formula; symmetry; case; functional; remark; result; expt.
tetragonal YLaMnO4; I4mm, No. 107; -; PBE; -; formation energy from the elements -2.71 eV per atom; -
tetragonal WSO6; P4/mmm, No. 123; -; PBE; -; formation energy from the elements -0.84 eV per atom; -
cubic OsK2Br6; Fm-3m, No. 225; uniaxial strain ∥ [001]: +2%; PBEsol; -; volume 29.7 Å^3/atom; unstrained OsK2Br6 (Fm-3m): volume 30.35 Å³/atom (diffraction)
trigonal ordered CdS0.5Te0.5; P3m1, No. 156; ε_biax = +1% in the (0001) plane; PET-OMat-S (machine-learned potential); without LO-TO splitting; highest phonon wavenumber at q = 0 (without LO–TO splitting) 239 cm⁻¹; -
rhombohedral MnCrO3; R-3, No. 148; -; RPBE; doubtful: it includes the strain energy of another functional's geometry; formation energy from the elements -1.73 eV per atom; -
NiWO4; P2/c; spins ferromagnetic; r2SCAN; -; formation energy from the elements -2.00 eV per atom; NiWO4 (P2/c): formation enthalpy -1127 kJ/mol, or -1.947 eV/atom
cubic Pb2ScPS6; Fm-3m, No. 225; at p = 8 GPa; optB86b-vdW; -; volume 19.1 Å^3/atom; -
monoclinic SiWO5; Pm, No. 6; -; PBEsol; doubtful; hole effective mass (harmonic mean over directions) 3.613 m0; -
monoclinic ordered Mg0.25Hg0.75S; Pm, No. 6; -; PET-OMat-S (machine-learned potential); -; "polycrystalline shear modulus in the Voigt-Reuss-Hill approximation 16.88 GPa; VRH Young's modulus 45.59 GPa; Hill-averaged Poisson ratio 0.350; speed of sound (longitudinal, polycrystalline) 3.485 km s⁻¹; polycrystalline transverse sound velocity 1.673 km s⁻¹; θD from elastic constants 189.1 K"; -
AuMnSn; F-43m; -; PBE; -; minimum optical phonon frequency ω_min at the Γ point (imaginary modes negative) 137.8 cm⁻¹; -
Zr3TiO8; Pmm2; -; PBEsol; -; volume 10.8 Å^3/atom; -
monoclinic FeRe2YO8; P2/c, No. 13; -; r2SCAN; -; largest local spin magnetic moment μ_spin 3.690 Bohr magnetons; -
orthorhombic Al3Ga3N4As2; Pmm2, No. 25; uniaxial strain ∥ [010]: +2%; PBEsol; -; "DOS near EF (about ±0.4 eV) 0.137 states/eV per atom; strain energy 1.432 meV per atom; σ_uniaxial (tensile > 0) 1.773 GPa"; -
Sb2Ge3O9; -; free-standing 2D crystal, in-plane uniaxial ε = +1.5%, ⊥ shortest lattice translation; PBEsol; -; E_vac − E_CBM 2.39 eV; -
tetragonal NbAs; I4_1md, No. 109; -; PBE; -; elastic stiffness constant C44 80.21 GPa; -
tetragonal CuGd2O4; I4/mmm, No. 139; ε_biax = +1.5% in the (001) plane; PBE; -; volume 13.4 Å^3/atom; unstrained CuGd2O4 (I4/mmm): volume 12.85 Å³/atom (diffraction)